| compound | symmetry | case | method | remark | result | experiment |
|---|---|---|---|---|---|---|
| yttrium tantalum oxide (YTaO4) | I-4m2 | - | revPBE | - | calculated smallest direct gap 3.000 eV | YTaO4 (C2/c): optical gap = 5.0 eV (single crystal, absorption edge from Tauc plots of polarized transmittance) |
| CsCdI2Br | P4/mmm | - | DFT (r2SCAN) | - | highest zone-centre vibration of the computed cell 147.3 cm⁻¹ | - |
| SiTe2 | P-3m1 | sheet, 2 layers | PBE+D3(BJ) | - | mean distance to the nearest neighbour 2.710 Å; height between the outermost atoms 9.827 Å; mean spacing of the layers 6.566 Å | - |
| ordered CdS0.5Se0.5 | P4/mmm | - | SevenNet-l3i5 (machine-learned potential) | - | volume 22.4 Å³ per atom | - |
| lithium copper fluoride (LiCu2F5) | Cmcm | (001) slab, film 9.7 angstroms in thickness | DFT (r2SCAN) | - | surface energy 0.35 J/m² | - |
| Mg3SSeTe (11-20) | P3m1 | film 4.3 angstroms in thickness | DFT-PBEsol | - | calculated band gap 3.13 eV | - |
| beryllium cadmium mercury telluride (Be2Cd2HgTe5) | R3m | - | DFT (LDA) | - | volume 28.3 Å³ per atom | - |
| ε-Ti2N | P4_2/mnm | neutral Va_N center, 24-atom supercell, Ti-rich conditions | SevenNet-l3i5 (machine-learned potential) | - | formation energy 0.58 eV | - |
| strontium titanium oxide (SrTiO3) | P4/mmm | +1.5% biaxial strain in the (001) plane | BLYP | - | calculated widest gap near the Fermi level 1.814 eV; calculated gap between filled and empty levels 1.814 eV | unstrained SrTiO3 (perovskite, Pm-3m): band gap = 3.3 eV |
| Mg3Se2S | Cmc2_1 | - | PET-MAD-S 1.6 (machine-learned potential) | - | bulk modulus 51 GPa | - |
| Nb2TaMoS4Se4 | - | sheet | WC | - | density of states within about 0.4 eV of the Fermi level 0.580 states/eV per atom | - |
| SnGe2SeTe2 | P3m1 | - | DFT-PBE | - | elastic Debye temperature 207.0 K | - |
| ordered In0.5Ga0.5Se | - | neutral Va_Se center (next to 1 Ga and 2 In) in a sheet, supercell size: 48 atoms | DFT-PBEsol | doubtful | electron affinity 3.81 eV | - |
| silver bismuth sulfide (AgBiS) | Pnma | (010) slab, film 6.6 angstroms in thickness | DFT-PBE | - | ionization potential 4.83 eV | - |
| tetragonal BiOI | P4/nmm | Pb substituting for Bi, 1 in 8 | r2SCAN+rVV10 | - | calculated widest gap near the Fermi level 2.102 eV; calculated gap between filled and empty levels 0.000 eV | undoped BiOI (matlockite, P4/nmm): band gap = 1.74 eV (indirect) |
| LaYP2O8 | I-4m2 | - | DFT-PBE | - | volume 13.3 Å³ per atom | - |
| W2MoCrN4 | Cm | C substituting for N (next to 3 Cr and 3 W), 1 in 12 | DFT (r2SCAN) | doubtful: it includes the strain energy of another functional's geometry | substitution energy 0.57 eV | - |
| CuScAsCl | R3m | sheet, 2 monolayers | DFT (r2SCAN) | - | net magnetic moment 0.17 μB per atom | - |
| tetragonal chalcocite (Cu2S) | - | (001) slab, film 5.2 angstroms in thickness | hybrid DFT (HSE06) | - | calculated band gap 2.24 eV | bulk Cu2S (phase not stated): band gap = 1.21 eV |
| potassium yttrium sulfide (KYS2) | R-3m | (11-20) slab, film 10.1 angstroms in thickness | PET-OMAD-S (machine-learned potential) | - | surface energy 0.76 J/m² | - |
| 2H-SnS2 | P-3m1 | sheet, 3 layers | HSE06@PBE | - | calculated smallest direct gap 2.538 eV | bulk SnS2 (CdI2 type, P-3m1): smallest direct gap = 2.88 eV (single crystal, forbidden direct transitions, optical absorption) |
| TiSi | Cmmm | (010) surface, 10.3 Å film | DFT-PBEsol | - | surface energy 1.40 J/m² | - |
| Au3PS3 | R3c | - | DFT-PBEsol | - | density 8.372 g/cm³; mean distance to the nearest neighbour 2.235 Å; lattice constant a 10.49 Å; lattice constant c 8.974 Å; mean distance from P to its 3 nearest neighbours 2.187 Å | - |
| MoSSe | P-3m1 | sheet, 1-layer slab | PET-MAD-S 1.6+D3(BJ) (machine-learned potential) | - | formation energy -0.82 eV per atom | - |
| ordered CoSi0.5Ge0.5 | P2_1 | - | vdW-DF-cx | - | volume 11.5 Å³ per atom | - |
| Ba2SrTi3O9 | Amm2 | N substituting for O (site 3 of 5), 5.56% N | DFT-PBEsol | - | lattice constant a 3.953 Å; lattice constant b 16.92 Å; lattice constant c 5.660 Å; mean distance from the doped site to its 2 nearest neighbours 1.994 Å; change in volume per atom 0.958 % | - |
| Cs2AgInCl4F2 | I4/mmm | - | DFT-PBEsol | doubtful | hole mass (harmonic mean over directions) 0.673 m_e | - |
| orthorhombic NiGe (100) | - | film 5.3 angstroms in thickness | DFT-PBE | - | work function 4.53 eV | - |
| PtNiGeSi | P4mm | - | DFT-PBE | doubtful: it includes the strain energy of another functional's geometry | formation energy -0.34 eV per atom | - |
| tin silicide (SnSi2) | I-4m2 | (100) slab, slab thickness 8.2 Å, H-passivated | DFT (LDA) | doubtful: it includes the strain energy of another functional's geometry | surface energy relative to the bulk and H2 molecules 0.171 J/m² | - |
| kyanite (Al2SiO5) | - | neutral Va_Si center (site 1 of 2), supercell size: 32 atoms | DFT (r2SCAN) | - | mean outward shift of the defect site's first shell of neighbours 0.146 Å; largest shift of a host atom 0.238 Å | - |
| titanium tantalum niobium carbide (Ti3Ta2NbC6) | C2/m | (100) slab, film 9.3 angstroms in thickness | DFT-PBE | - | mean distance to the nearest neighbour 2.137 Å; distance between the film's outermost nuclei 7.812 Å; shortest distance between two atoms 2.057 Å | - |